Compound  Space group  System  Functional  V/N [Å³/atom]  expt.
Cu2CdTiS4  I-42m  -  PET-MAD-S 1.6 (machine-learned potential)  20.0  -
LuNbS4 (lutetium niobium sulfide)  #15  -  SevenNet-0 (machine-learned potential)  21.3  -
Si-III  -  uniaxial strain ∥ [001]: +3%  r2SCAN  18.7  unstrained Si (Ia-3): volume 18.26 Å³/atom (diffraction)
Zn6S5Se  #156  -  OFR2  19.8  -